First-principles data

GdO2 (space group P42/mnm) was studied in PBEsol, where its mean atomic volume equals 15 Å3/atom.
TaW$_3$S$_7$Te (space group P3m1, trigonal) was studied in r2SCAN (remark: doubtful: it includes the strain energy of another functional's geometry), where its E$_f$ equals -0.8 eV atom⁻¹.
Experimentally, NaAlSiO4 (carnegieite) has a formation enthalpy of -2104.3 kJ/mol (298 K). Within SevenNet-0+D3(BJ) (machine-learned potential), NaAlSiO$_4$ (space group I-4, tetragonal) is found to have an E$_f$ of -2.8 eV atom⁻¹.
CrTlF$_6$ (space group R-3, rhombohedral) (lattice parameters set to MoTlF$_6$ values) was studied in r2SCAN, where its max. atomic spin moment m$_s$ equals 2.603 μ_B.
Within PET-OMat-S (machine-learned potential), CoPb8 (space group P-62m) is found to have an E$_f$ of 0.1 eV atom⁻¹.
Ba2SrPbS4 (space group P2/m) was studied in GLLB-SC (remark: doubtful), where its m$_e$* equals 0.54 mₑ.
Within PBEsol, Sn$_2$Si$_2$CGe$_3$ (space group Cmm2, orthorhombic) is found to have an electronic density of states near the Fermi level (within about 0.2 eV) of 0.203 states/eV per atom.
In the lab, unstrained ReSTe (F-43m) shows a volume of 21.11 Å³/atom (296 K, diffraction). Within r2SCAN, ReSTe (space group F-43m) (+3% biaxial strain in the (111) plane) is found to have a mean atomic volume of 23 Å3/atom.
KYCl$_2$Br$_2$ (space group R3m, rhombohedral) was studied in PBEsol, where its E$_f$ equals -2.1 eV atom⁻¹.
ordered Hf$_{0.75}$Ti$_{0.25}$Fe$_2$ (space group R3m, rhombohedral) (+1.5% (10-10) biaxial strain, out-of-plane dimension fixed) was studied in r2SCAN (remark: doubtful), where its calculated electronic band gap equals 0.0 eV.
FeMnSe$_3$ (space group P2$_1$/m, monoclinic) was studied in PBEsol, where its mean atomic volume equals 17 Å3/atom.
NbMo$_2$CrN$_2$ (space group P4mm, tetragonal) (biaxial ε$_∥$ = +3%, (001) plane) was studied in r2SCAN (remark: doubtful), where its mean atomic volume equals 13 Å3/atom.
Within PET-OMAD-S (machine-learned potential), ordered Hf$_3$Ge$_{0.5}$Si$_{0.5}$ (space group Pm-3, cubic) is found to have an E$_f$ of -0.3 eV atom⁻¹.
Within PBEsol, LaFe$_2$Sn (space group P6$_3$/mmc, hexagonal) (lattice parameters set to LaFe$_2$Ge values) is found to have a mean nearest-neighbour (NN) spacing of 2.493 Å and an average nearest-neighbor distance at the 6-coordinate Sn site of 2.399 Å.
Within HSE06, MnRh$_2$Cu$_6$ (space group C2/m, monoclinic) is found to have an electronic density of states near the Fermi level (within about 0.2 eV) of 0.306 states/eV per atom, a spin polarization near E$_F$ of 3.06 % and a max. atomic spin moment m$_s$ of 4.118 μ_B.
Within optB88-vdW, Pd$_5$AgSe (space group P4/mmm, tetragonal) (remark: doubtful: it includes the strain energy of another functional's geometry) is found to have an E$_f$ of -0.1 eV atom⁻¹.
Within r2SCAN, HfNb$_3$C$_3$Si (space group R3m, rhombohedral) is found to have a density ρ of 8.298 g/cm³, a mean nearest-neighbour (NN) spacing of 2.284 Å, an a-axis length of 3.171 Å, a unit-cell parameter c of 35.95 Å and a mean first-shell distance ⟨R⟩ for the Nb site of 2.214 Å.
In experiments on C16H8N2 (P-1) at ambient pressure, the volume is 10.38 Å³/atom (103 K, diffraction). Within HSE06+D3(BJ), C16H8N2 (space group P-1) (at 1 GPa) is found to have a mean atomic volume of 9 Å3/atom.
Ti$_2$MoSiGe$_5$ (space group C2, monoclinic) was studied in PET-OMAD-S (machine-learned potential), where its softest optical mode frequency at q = 0 (negative if unstable) equals 105.3 cm^-1.
CsRbPdC$_2$ (space group P3m1, trigonal) was studied in MACE-MPA-0 (machine-learned potential) (remark: without LO-TO splitting), where its highest Γ-point phonon frequency equals 1846 cm^-1.
Y$_2$TiIrSi$_2$ (space group P-4m2, tetragonal) was studied in OFR2, where its mean atomic volume equals 19 Å3/atom.
Within PBEsol, Hf$_4$AuGeC$_2$ (space group P-6m2, hexagonal) (biaxial ε$_∥$ = +3%, (0001) plane) is found to have a mean atomic volume of 16 Å3/atom.
Within PET-MAD-S 1.6 (machine-learned potential), Sc3CoGa3Ge2 (space group P-62m) (-1.5% uniaxial strain along [1-100]) is found to have a strain energy of 1.874 meV per atom and a uniaxial stress (+ tensile, − compressive) of -2.379 GPa.
Within r2SCAN, CdGaAlSe$_3$Te (space group P1, triclinic) is found to have a mean atomic volume of 28 Å3/atom.
Hf$_4$Zr$_2$FeAs$_2$ (space group Amm2, orthorhombic) (uniaxially strained by -3% along [010], zero transverse strain) was studied in r2SCAN, where its electronic density of states near the Fermi level (within about 0.2 eV) equals 0.829 states/eV per atom, its strain energy equals 13.08 meV per atom and its uniaxial stress (+ tensile, − compressive) equals -7.373 GPa.
CoNi2Ge (space group P4/mmm) was studied in PBEsol+SOC, where its calculated electronic band gap equals 0.0 eV.
PbZrS$_3$ (space group Pm-3m, cubic) was studied in r2SCAN (remark: doubtful), where its hole effective mass (harmonic mean over directions) equals 0.784 mₑ.
YbCuGe (space group P6$_3$/mmc, hexagonal) was studied in PBEsol (remark: doubtful), where its electronic density of states near the Fermi level (within about 0.2 eV) equals 0.461 states/eV per atom.
TaZrCo$_4$Mo$_2$ (space group P-4m2, tetragonal) was studied in r2SCAN, where its mean atomic volume equals 14 Å3/atom.
Within PET-MAD-S 1.6 (machine-learned potential), La$_4$AsPTe$_2$ (space group Pmm2, orthorhombic) (biaxial ε$_∥$ = -1%, (001) plane) is found to have a strain energy of 2.063 meV per atom and a mean in-plane normal stress in the tension-positive convention of -1.066 GPa.
Al$_2$B$_5$N$_4$As$_3$ (space group Imm2, orthorhombic) was studied in PBEsol, where its E$_f$ equals -0.3 eV atom⁻¹.
Ba$_2$NiO$_3$F (space group P4/nmm, tetragonal) was studied in HSE06, where its bulk elastic modulus equals 85 GPa.